{"formula": "Zn4S3Se", "sg": "No. 156", "xc": "GLLB-SC", "electron effective mass [m0]": 0.19}
{"formula": "MgGeSSe", "sg": "R3m", "xc": "PBEsol", "remark": "doubtful", "electron effective mass [m0]": 0.28}
{"formula": "PbHf2SiO8", "sg": "No. 6", "xc": "PBEsol", "electron effective mass [m0]": 0.43}
{"formula": "Li2CdZnF6", "sg": "No. 146", "xc": "PBEsol", "electron effective mass [m0]": 0.53}
{"formula": "Pb3S2Se", "sg": "No. 157", "xc": "PBE", "electron effective mass [m0]": 0.27}
{"formula": "WSSe", "sg": "Cm", "case": "-1.6% biaxial strain in the (100) plane", "xc": "PBE+D3(BJ)", "remark": "doubtful", "electron effective mass [m0]": 0.44}
{"formula": "InGaZnO4", "sg": "R3m", "xc": "PBE+D3", "electron effective mass [m0]": 0.18, "measured": "InGaZnO4 (R-3m): electron mass = 0.2 m_e (Seebeck coefficient against carrier density)"}
{"formula": "Hf3ZrO8", "sg": "No. 38", "case": "+1.6% uniaxial deformation along [100]", "xc": "optB88-vdW", "electron effective mass [m0]": 0.96}
{"formula": "Cu4In3GaO8", "sg": "No. 10", "case": "+3% uniaxial deformation along [100]", "xc": "PBEsol", "electron effective mass [m0]": 0.48}
{"formula": "SrGa2Se4", "sg": "No. 66", "xc": "PBEsol+D3(BJ)", "electron effective mass [m0]": 0.36}
{"formula": "HgZnGa4S8", "sg": "No. 5", "case": "pressure: 6 GPa", "xc": "PBE", "electron effective mass [m0]": 0.20}
{"formula": "NaGeI3", "sg": "No. 160", "xc": "r²SCAN", "electron effective mass [m0]": 0.27}